Q: What does PBEsol give for the (101̄0) facet of RhRu₅ (space group R32) (film thickness 5.4 Å)?
A: The calculated band gap is 0.00 eV.

Task: estimate the r²SCAN result for the (010) facet of Ru₅Cr (space group Cm) (film thickness 8.0 Å).
Answer: calculated band gap 0.00 eV

Q: What does HSEsol give for NiBaSi₂ (space group P2₁/m)?
A: The calculated band gap is 0.00 eV.

Task: estimate the HSE06 result for the (010) facet of La₃NPBi (space group P2₁/m) (film thickness 8.6 Å).
Answer: calculated band gap 0.96 eV

Task: estimate the PBEsol result for Al₂Sc₃YN₆ (space group Cm).
Answer: calculated band gap 0.37 eV

Task: estimate the PBEsol+DMFT result for SnNbCa (space group I4/mmm).
Answer: calculated band gap 0.00 eV

As measured, bulk CrSbS3 (Pnma) has a band gap of 0.9 eV (resistivity against temperature).
Q: What does HSE12 give for the (001) facet of CrSbS₃ (space group Pnma) (film thickness 18.8 Å)?
A: The calculated band gap is 2.02 eV.

Q: What does HSE06 give for the (101̄0) facet of Zr₆CO₂ (space group P3̄1m) (film thickness 19.5 Å)?
A: The calculated band gap is 0.00 eV.

Q: What does PBEsol give for the (111) facet of UCs₂Br₆ (space group Fm3̄m) (film thickness 12.7 Å) (remark: doubtful)?
A: The calculated band gap is 0.00 eV.

Task: estimate the HSE12 result for the (11-20) surface of Ir3Si2 (space group P-3m1) (7.9 Å film).
Answer: calculated band gap 0.00 eV

Q: What does HSE06 give for the (101̄0) facet of AgZr₂Sc₆ (space group P6̄2m) (film thickness 21.8 Å)?
A: The calculated band gap is 0.00 eV.

Q: What does mBEEF give for the (110) facet of BiSrO₂Br (space group P2₁/m) (film thickness 10.8 Å)?
A: The calculated band gap is 3.53 eV.

Q: What does LDA give for the (100) facet of Al₄GaPSb₄ (space group Imm2) (film thickness 8.5 Å)?
A: The calculated band gap is 0.85 eV.

Q: What does PBEsol give for Zn₂Ba₂PAsO (space group Cm)?
A: The calculated band gap is 0.76 eV.

Q: What does r2SCAN+SOC give for the (100) surface of Pd4AuSn (space group C2/m) (4.2 Å film)?
A: The calculated band gap is 0.00 eV.

In experiments on YVO4 (I41/amd), the band gap is 3.8 eV (zircon, single crystal, optical absorption and reflectance).
Task: estimate the PBEsol result for YVO4 (space group I41/amd).
Answer: calculated band gap 2.88 eV

Task: estimate the HSE12s result for the (010) surface of YC (space group C2/m) (5.2 Å film).
Answer: calculated band gap 0.00 eV

Task: estimate the PBEsol result for YIrPtSi2 (space group P4/nmm).
Answer: calculated band gap 0.00 eV

Task: estimate the r²SCAN result for a film, in (110) orientation, of HgPt (approx. thickness 8 Å, Mn instead of the outermost Hg).
Answer: calculated band gap 0.00 eV

Task: estimate the PBEsol result for CuPdSr₂As₄ (space group Amm2).
Answer: calculated band gap 0.00 eV

Task: estimate the M05 result for La₅NO₂Se₄ (space group C2/m).
Answer: calculated band gap 3.27 eV

Task: estimate the HSEsol result for a film, in (311) orientation, of Li₂O (approx. thickness 14 Å, Na instead of the outermost Li).
Answer: calculated band gap 2.47 eV

Experiment gives Cs2AgBiI2Br4 (alloy, Fm-3m) a band gap of 2.2 eV (film, optical absorption).
Task: estimate the HSE06@PBE result for Cs2AgBiI2Br4 (space group I4/mmm).
Answer: calculated band gap 1.73 eV

Task: estimate the HISS result for the (11-20) surface of La2CuSi (space group R3m) (8.4 Å film).
Answer: calculated band gap 0.00 eV

Measurements on SnBaO3 (cubic perovskite, Pm-3m) find a band gap of 2.99 eV (single crystal, 298 K, indirect, melt-grown, undoped, optical absorption).
Task: estimate the AM05 result for SnBaO₃ (space group R3̄).
Answer: calculated band gap 2.93 eV

Q: What does HISS give for the (100) facet of SnPd₄ (space group Fdd2) (film thickness 7.2 Å)?
A: The calculated band gap is 0.00 eV.

Q: What does HISS+SOC give for WRe₄Ta₂ (space group C2/m)?
A: The calculated band gap is 0.00 eV.

Q: What does HSE06 give for the (112̄0) facet of PtRu₅ (space group P6̄m2) (film thickness 6.8 Å)?
A: The calculated band gap is 0.00 eV.

Q: What does HSE06 give for the (0001) facet of CaSr₈Ba₆ (space group R3̄) (film thickness 8.5 Å)?
A: The calculated band gap is 0.00 eV.

Q: What does r²SCAN give for GaAlCuPt₄La (space group P2/m)?
A: The calculated band gap is 0.00 eV.

Task: estimate the HSE06@PBE result for Cd₄Zn₂Mg₃Se₉ (space group Cm).
Answer: calculated band gap 2.04 eV

Q: What does LDA give for CrMoV₂ (space group P4/mmm)?
A: The calculated band gap is 0.00 eV.